Simulation summary

Q: What does HSE12s give for o-silicon phosphide?
A: The calculated smallest direct gap is 1.929 eV.
Experiment gives SiP (Cmc21) a band gap of 1.71 eV.

Task: estimate the vdW-DF result for KCdGeO3F (P-6m2, hexagonal).
Answer: calculated smallest direct gap 1.085 eV

Q: What does DFT-PBEsol give for MnFe5Ga6 (Immm, orthorhombic) (remark: not the ground state)?
A: The density is 8.502 g/cm³, the mean distance to the nearest neighbour is 2.561 Å, the lattice constant a is 3.702 Å, the lattice constant b is 7.158 Å, the lattice constant c is 11.09 Å and the mean distance from the Fe site to its 8 nearest neighbours is 2.571 Å.

Q: What does DFT-PBEsol give for Ba2SrCaS4 (Imma, orthorhombic)?
A: The calculated band gap is 1.95 eV.

Task: estimate the r2SCAN-L result for K2BaIrO5 (Immm, orthorhombic) (P = 6 GPa).
Answer: volume 14.9 Å³ per atom

Q: What does OFR2 give for HfFe6Ir (P4/mmm, tetragonal)?
A: The density of states within about 0.2 eV of the Fermi level is 0.630 states/eV per atom, the spin polarisation near the Fermi level is 0.15 % and the largest spin moment on one atom is 2.643 μB.

Q: What does DFT-HSE06 give for Rb2SrZn2S4 (C2/m, monoclinic)?
A: The calculated smallest direct gap is 3.393 eV.

Task: estimate the DFT (LDA) result for HfVZr3S10 (P3m1, trigonal).
Answer: largest spin moment on one atom 1.182 μB

Q: What does PET-OMat-S (machine-learned potential) give for YSc2Si4 (Immm, orthorhombic)?
A: The lowest optical phonon at the zone centre (negative if imaginary) is 120.8 cm⁻¹.

Task: estimate the DFT-r2SCAN result for CdCuAs (I41md).
Answer: energy of formation 0.07 eV per atom

Task: estimate the MS-B86bl result for Mg3HfCo8 (P3m1, trigonal) (remark: doubtful: it includes the strain energy of another functional's geometry).
Answer: energy of formation -0.11 eV per atom

Q: What does DFT-r2SCAN give for In5N2As2Sb (R3m, rhombohedral) (+1% [0001] uniaxial strain)?
A: The mean transverse strain is -0.257 %.

Q: What does PET-OMAD-S+D3(BJ) (machine-learned potential) give for TaVO5 (Pmc2_1, orthorhombic)?
A: The volume is 14.8 Å³ per atom.
In the lab, TaVO5 (Pnma) shows a volume of 16.19 Å³/atom (diffraction).

Q: What does mBEEF give for Tl2Ga2Se3S (Fmm2) (remark: doubtful: it includes the strain energy of another functional's geometry)?
A: The energy of formation is -0.59 eV per atom.

Q: What does SevenNet-l3i5 (machine-learned potential) give for NiAgAl4 (P4/mmm, tetragonal)?
A: The volume is 17.2 Å³ per atom.

Q: What does DFT-PBEsol give for Nb2Fe3Ni4 (C2/m, monoclinic)?
A: The mean distance from the Nb site to its 12 nearest neighbours is 2.575 Å.